MgLa2ZrO6 (R-3, #148)
functional: MACE-MPA-0 (machine-learned potential)
remark: without LO-TO splitting
highest phonon wavenumber at q = 0 (without LO–TO splitting): 669 1/cm

Mg2ZrSnO6 (R3, #146)
functional: DFT (PBEsol)
remark: without LO-TO splitting
highest phonon wavenumber at q = 0 (without LO–TO splitting): 705 1/cm

gray arsenic (R-3m, #166), uniaxial [1-100] strain of +2%, laterally clamped
functional: vdW-DF3-opt2
remark: without LO-TO splitting
highest phonon wavenumber at q = 0 (without LO–TO splitting): 238 1/cm
experimental value: unstrained As (R-3m): highest zone-centre phonon 255.7 cm⁻¹ (single crystal, Raman scattering at room temperature)

HfZrNbSb (I4/mmm)
functional: SevenNet-l3i5 (machine-learned potential)
remark: without LO-TO splitting
highest phonon wavenumber at q = 0 (without LO–TO splitting): 153 1/cm

C10H6S2 (P-1), at 4 GPa
functional: r2SCAN+D3(BJ)
remark: without LO-TO splitting
highest phonon wavenumber at q = 0 (without LO–TO splitting): 3291 1/cm

Fe5Ni6Al (Immm, #71)
functional: EAM (force field)
remark: without LO-TO splitting
highest phonon wavenumber at q = 0 (without LO–TO splitting): 318 1/cm

HgZnSSe (R3m)
functional: DFT-LDA
remark: without LO-TO splitting
highest phonon wavenumber at q = 0 (without LO–TO splitting): 310 1/cm

NiVSb2 (P63/mmc)
functional: HSE06 hybrid DFT
remark: without LO-TO splitting
highest phonon wavenumber at q = 0 (without LO–TO splitting): 289 1/cm

Ti2Ru2Co2ZnAl (P-4m2)
functional: DFT (PBEsol)
remark: without LO-TO splitting
highest phonon wavenumber at q = 0 (without LO–TO splitting): 370 1/cm

Cu2LaYS4 (I-4m2, #119)
functional: PET-MAD-S 1.6 (machine-learned potential)
remark: without LO-TO splitting
highest phonon wavenumber at q = 0 (without LO–TO splitting): 297 1/cm

Ti6CoPd (Pm-3, #200)
functional: r2SCAN meta-GGA
remark: without LO-TO splitting
highest phonon wavenumber at q = 0 (without LO–TO splitting): 294 1/cm

Ta2MnIn (P4/mmm, #123)
functional: PET-OMat-S (machine-learned potential)
remark: without LO-TO splitting
highest phonon wavenumber at q = 0 (without LO–TO splitting): 227 1/cm